Computed values

rev-vdW-DF2 run on MoSeTe (No. 187), (0001) biaxial strain, ε = -1% finished: calculated smallest direct gap = 0.704 eV
LDA run on Mn2ZrTiO6 (R3), +0.75% biaxial strain in the (0001) plane finished: out-of-plane strain ε_⊥ for the (0001) orientation = -0.784 %
PBEsol run on Hf3Ir (No. 194), at 5 GPa finished: volume per atom = 18.4 Å³/atom
optB88-vdW run on ZrNbN2 (No. 187), (0001) biaxial strain, ε = +1% finished: volume per atom = 11.6 Å³/atom
LAK run on HfZr4N5 (No. 87) finished: N(E) within ~0.2 eV of E_F = 0.344 states/eV per atom
PW91 run on rock-salt HfN (Fm-3m) finished: bulk modulus = 273 GPa; vs measured: bulk modulus 260 GPa
LDA run on trigonal LN finished: calculated E_gap = 3.48 eV; vs measured: band gap 4.0 eV (approximate)
PW91 run on ZnCuSn2O6 (No. 8) finished: highest spin moment of any atom = 0.582 μ_B
PBE run on Li5ZrP3 (No. 15) finished: average Zr-site bond length (4 nearest neighbors) = 2.523 Å
PBE run on BaSrTi2O6 (I4mm), -2.4% biaxial strain in the (001) plane finished: volume per atom = 12.8 Å³/atom
GFN1-xTB (tight binding) run on ZrSSe, sheet, -1.5% biaxial strain in its plane finished: direction-averaged hole mass m_h (harmonic mean) = 0.446 m₀, strain energy per atom = 3.963 meV atom⁻¹, mean in-plane 2D stress (positive = tensile) = -1.024 N/m
PBE run on SnSi3O8 (No. 156) finished: direction-averaged hole mass m_h (harmonic mean) = 2.177 m₀
SevenNet-l3i5 (machine-learned potential) run on Ge2SnTiO6 (No. 123) finished: bulk modulus = 186 GPa
LDA run on Hg2STe (R3m) finished: lowest ω_opt(Γ) (< 0 if imaginary) = 18.08 cm^-1
LDA run on KNaH2 (No. 123), strained +1.5% in shear between [110] and [001] finished: strain energy per atom = 0.174 meV atom⁻¹, τ_shear = 0.217 GPa
HSE03 run on WMoSe4, 2D sheet, in-plane ε_xx = ε_yy = +2% finished: E_vac − E_CBM = 3.87 eV
PET-OMat-S (machine-learned potential) run on PtAu (No. 187), +1% [0001] uniaxial strain finished: strain energy per atom = 0.747 meV atom⁻¹, σ (uniaxial, tension positive) = 1.414 GPa
PBEsol run on alpha-NaH2N (No. 70), +4.5% [001] uniaxial strain (remark: without LO-TO splitting) finished: top zone-centre optical mode = 3355 cm^-1; vs measured: unstrained NaH2N (Fddd): highest zone-centre phonon 3261 cm⁻¹ (powder, 295 K, Raman spectroscopy)
PBE run on Ga4Ge3 (No. 12), lattice parameters set to Sn4Ge3 values finished: N(E) within ~0.2 eV of E_F = 0.510 states/eV per atom
optB86b-vdW run on Pt2SSe3 (No. 2) (remark: doubtful: it includes the strain energy of another functional's geometry) finished: total energy with respect to the Pm-ordered phase = -0.374 meV atom⁻¹
PET-OMAD-S (machine-learned potential) run on CaFCl (No. 194), +1.5% [1-100] uniaxial strain finished: volume per atom = 17.8 Å³/atom; vs measured: unstrained CaFCl (P4/nmm): volume 17.23 Å³/atom (diffraction)
PBE run on ZrTiSi2 (Pmn21) finished: volume per atom = 16.3 Å³/atom
MACE-MPA-0 (machine-learned potential) run on CsCl-type MgRh (No. 221) finished: bulk modulus = 107 GPa
PBE run on antimony triselenide, 2D sheet finished: ionization potential = 5.21 eV
SevenNet-0 (machine-learned potential) run on LiMoPO5 (No. 62), (100) biaxial strain, ε = -0.5% finished: volume per atom = 11.6 Å³/atom
PBE+U run on Eu2Mn2Zn3Sb (No. 63) finished: ΔH_f = -0.18 eV atom⁻¹
PBEsol run on zirconium orthosilicate (No. 65), at 6 GPa finished: cell length a = 6.327 Å, cell parameter along the b axis = 6.490 Å, lattice parameter c = 2.939 Å, mass density = 5.045 g cm⁻³, average nearest-neighbour interatomic distance = 1.842 Å, distance from silicon to the closest atom in its first coordination shell = 1.759 Å; vs measured: ZrSiO4 (zircon, I41/amd) at ambient pressure: density 4.6 g/cm³ (298 K)
GFN1-xTB (tight binding) run on InAl3P2As2 (R3m), -2.25% biaxial strain in the (0001) plane, other dimensions held finished: strain energy per atom = 12.00 meV atom⁻¹, direction-averaged in-plane stress σ_ip (positive for tension) = -3.977 GPa
PBEsol run on Ta2W2MoN5 (No. 5), at 6 GPa finished: N(E) within ~0.2 eV of E_F = 0.397 states/eV per atom
PBEsol run on matlockite-type BaFBr (No. 129), -2.4% [110] uniaxial strain finished: calculated E_gap = 4.57 eV; vs measured: unstrained BaFBr (P4/nmm): band gap 8.3 eV (excitation spectrum threshold)
LDA run on Cd2PI (R3m), -1.5% biaxial strain in the (0001) plane, other dimensions held (remark: doubtful: the gap is so narrow that the bands may be crossed or inverted) finished: calculated smallest direct gap = 0.038 eV
GW (G0W0@PBE) run on zinc-blende ZnO finished: calculated E_gap = 1.68 eV; vs measured: band gap 3.27 eV (zinc blende)